DFT results

At the DFT (r2SCAN) level, the (100) facet of LaSeS (P4bm) shows a specific surface energy of 0.68 J/m2. According to r2SCAN+U+rVV10, CuTeBrCl₄ (C2) has a density ρ of 3.79 g/cm³ and an energy relative to the most stable decomposition products of 43 meV/atom. Experiment gives MoN (hexagonal) a density of 9.2 g/cm³ (298 K). According to DFT (r2SCAN), δ-MoN (P6₃mc) has a density ρ of 9.09 g/cm³, an energy relative to the most stable decomposition products of 32 meV/atom, an atomization energy per atom of 5.71 eV atom⁻¹ and a total DOS at the Fermi energy of 0.34 per eV per atom. According to r2SCAN+rVV10, Cd₄K₁₀Si₄S₁₇ (R3c) has a net spin moment of 0.00 μB per atom. In experiments on GaN (2H, P63mc), the band gap is 3.39 eV (direct). At the r2SCANh level, rock-salt GaN shows a computed bandgap of 1.95 eV. At the DD-r2SCANH with spin-orbit coupling level, ZrSe2 (R-3m) shows a lowest direct band-to-band transition energy minus band gap in DD-r2SCANH of 0.81 eV. At the hybrid DFT (HSE06) level, Ta₂AgNaN₄ (P3̄m1) shows a computed min. direct gap of 2.59 eV, a computed band gap with SOC of 2.02 eV, a density ρ of 9.00 g/cm³ and an energy relative to the most stable decomposition products of 130 meV/atom. At the vdW-DF-cx level, Y₂TlTe₄ (R3̄m) shows an atomic volume of 33.2 Å³/atom. At the r2SCAN+rVV10 level, SnK₂Sb₂ (Ibam) shows a density ρ of 3.71 g/cm³ and an atomization energy per atom of 2.62 eV atom⁻¹. At the r2SCAN+rVV10 level, Rb2KAg3P2 (R-3m) shows a net spin moment of 0.00 μB per atom. At the DFT (r2SCAN) level, ZnPbRb₂S₄ (I4̄2m) shows a clamped-ion permittivity ε∞ computed with the r2SCAN functional of 4.90. According to r2SCAN, for the best-conducting or the mean polarisation, IrNa₃B (P4/nmm) (remark: above a zero of ε1 at 3.20 eV that is too damped to count) has a lowest plasmon energy ħω_p (highest-conductivity or averaged polarization) of 8.48 eV. At the r2SCAN+rVV10 with independent particles and HSE06's gap level, Dy6H8S5 (R-3m) shows a spread of the absorption onset energy E_onset between polarisations of 0.69 eV, an ε∞ (IPA) of 6.83, a theoretical maximum solar cell efficiency for a film 500 nm thick of 18.3 % and an abs. coeff. (589 nm) of 0.53 per μm. At the DFT (r2SCAN) level, IrRuTiSc (F4̄3m) shows an atomic volume of 15.4 Å³/atom. As measured, ScBO3 (R-3c) has a thermal conductivity of 23 W/(m K) (along c, 300 K, absolute steady-state longitudinal heat flow). At the hybrid DFT (HSE06) level, calcite-type ScBO₃ (temperature: 300) shows a highest principal lattice thermal conductivity at room temperature from the Peierls–Boltzmann equation with the HSE06 hybrid functional of 18.81 W/m·K, a mean lattice contribution to the thermal conductivity at room temperature with all elements monoisotopic (Boltzmann equation, HSE06) of 18.66 W/m·K, a fraction of the scattering of heat-carrying phonons arising from four-phonon (4ph) processes in an HSE06 Boltzmann transport calculation at room temperature of 4.6 %, a phonon mean free path at 50% cumulative lattice thermal conductivity at room temperature (BTE, HSE06) of 31.8 nm, an aa component of the lattice thermal conductivity tensor at room temperature (phonon Boltzmann equation, DFT-HSE06) of 18.81 W/m·K and a phononic thermal conductivity κph parallel to the crystallographic b axis at room temperature from the BTE at the HSE06 level of 18.81 W/m·K. According to r2SCAN+U, TiMnBi₂O₆ (Pc) (remark: with spin-orbit coupling) has an energy relative to the most stable decomposition products of 34 meV/atom. According to DFT (r2SCAN), VN (P6₃/mmc) (spin-orbit: if heavy) has a ρph(300 K) along the best-conducting direction (r2SCAN, SOC-corrected where applicable) of 18.98 μΩ cm, a resistivity anisotropy ρ_max/ρ_min (r2SCAN, with any spin-orbit correction) of 1.06, a phonon contribution to the resistivity at 77 K from Ziman's formula with the r2SCAN functional and any spin-orbit coupling (SOC) correction of 0.84 μΩ cm, a temperature coefficient of resistivity (TCR) due to electron-phonon scattering at room temperature of 0.491 % per K, a Drude relaxation time at room temperature (r2SCAN, with any spin-orbit correction) of 28.0 fs and an unscreened plasma frequency (r2SCAN, spin-orbit corrected where applicable) of 2.98 eV. According to DFT (r2SCAN), the (110) surface of PaCoPb (F-43m) (no spin) has a specific surface energy of 1.22 J/m2. According to DFT (PBEsol), WInN₂ (P6̄m2) has an elastic shear modulus of 84 GPa and a Young's modulus E of 216 GPa. At the hybrid DFT (HSE06) level, TiBa₂PoO₆ (R3) shows a net spin moment of 0.00 μB per atom. Experimentally, In0.5Ga0.5As (alloy, F-43m) has a thermal conductivity of 0.05 W/(cm K), or 5 W/(m K) (polycrystal, lattice part, minimum of the alloy series). At the Boltzmann equation in r2SCAN+rVV10 level, GaInAs₂ (I4̄2d) shows a fractional contribution of intermode tunnelling to κph at room temperature from the phonon Boltzmann equation in r2SCAN of 1.02 %, a ratio of maximum to minimum directional lattice thermal conductivity at room temperature from the Boltzmann transport equation with the r2SCAN functional of 1.13, a κ_lat along the lowest-conductivity axis (T = 300 K, BTE, r²SCAN) of 15.34 W/m·K, a mean relative spectral width of the phonon modes at room temperature from Boltzmann transport theory at the r²SCAN level of 0.79 % and a mean phonon thermal conductivity κph at room temperature calculated using r2SCAN with van der Waals corrections of 16.6 W/m·K. According to r2SCAN+rVV10, Zn₃Hg₂Se₅ (C2) has a compression modulus of 62 GPa. According to DFT (r2SCAN), the (112) facet of WTi₂B₄ (Imm2) has a specific surface energy of 3.22 J/m2. According to HSE06 with spin-orbit coupling, BiSbC₃H₆Te₂Cl₂ (Pm) has an energy gap Eg from the HSE06 hybrid functional with spin–orbit interaction of 0.82 eV, a HSE06 spin splitting at the valence band maximum of 0.000 meV, a VBM k-linear spin-splitting strength (HSE06+SOC) of 0.05 eV Å, a proportion of Rashba-type spin texture at the VB edge calculated with HSE06 of 49 %, a single-axis spin fraction at the valence band edge in HSE06 of 98 % and an overall uniaxial spin fraction at the valence band maximum in HSE06 of 98 %.